Calculated properties

Within GGA-PBE, orthorhombic C2 Pd1 Y1 (space group Amm2, #38) is found to have a ρ<sub>calc</sub> of 6.581 g/cc, a mean NN distance of 1.877 Å, an a-axis length of 3.582 Å, a b lattice parameter of 4.763 Å, a length of lattice vector c of 6.487 Å and an average Pd-site bond length (4 nearest neighbors) of 2.119 Å.
cubic YCl<sub>3</sub> (yttrium(III) chloride) (space group Pm-3m, #221) was studied in GGA-PBEsol, where its G<sub>H</sub> equals 17.49 GPa, its modulus of elasticity (Hill average) equals 45.70 GPa, its elastic stiffness constant C<sub>11</sub> equals 105.4 GPa, its elastic stiffness constant C<sub>12</sub> equals 6.30 GPa and its elastic stiffness constant C<sub>44</sub> equals 7.15 GPa.
Li2BiNbO6 (space group R-3) was studied in vdW-DF, where its incompressibility equals 97 GPa.
Within GGA-PBE, trigonal LaYO<sub>3</sub> (lanthanum yttriate) (space group P3m1, #156) (at p = 10 GPa) (remark: doubtful) is found to have a directionally averaged hole effective mass (harmonic mean) of 2.322 m₀.
Within r²SCAN, tetragonal calcium titanium oxide (biaxially strained by -2.4% in the (001) plane) is found to have a strain component in the direction normal to (001) of 1.629 %.
In the lab, As (phase not stated) shows a Debye temperature of 282 K (calorimetric, near 0 K, from T^3 law). simple cubic arsenic was studied in GGA-PBEsol, where its VRH Poisson's ratio equals 0.295, its polycrystalline longitudinal elastic wave velocity v<sub>l</sub> equals 4.737 km/s, its polycrystalline transverse sound velocity equals 2.556 km/s and its Θ<sub>D</sub> (elastic) equals 315.5 K.
hexagonal Cu1 Pd2 Sn1 (space group P-6m2, #187) was studied in PW91, where its volume per atom equals 18.7 Å³ per atom.
Within GGA-PBEsol, monoclinic Lu1 O8 Sc1 Ta2 (space group Cm, #8) is found to have a ρ<sub>calc</sub> of 7.655 g/cc, a mean NN distance of 1.961 Å, an a-axis length of 15.48 Å, a b lattice parameter of 3.767 Å, a length of lattice vector c of 5.283 Å and an interaxial angle β in the conventional cell of 91.72 degrees.
Al3Nb3C4 (space group P3m1) was studied in GGA-PBEsol, where its volume per atom equals 12.4 Å³ per atom.
Within HSE06@PBE, monoclinic As1 B3 Ga3 N5 (space group Cm, #8) (+2.4% strain along the [100] axis, no transverse cell relaxation) is found to have a theoretical lowest direct bandgap of 1.213 eV.
In the lab, Sc (P63/mmc) shows a volume of 25.00 Å³/atom (diffraction). Within GGA-PBE, bcc scandium is found to have a volume per atom of 24.8 Å³ per atom.
Within B3LYP, AgHV2O6 (space group R3) is found to have a theoretical band gap E<sub>g</sub> of 2.42 eV.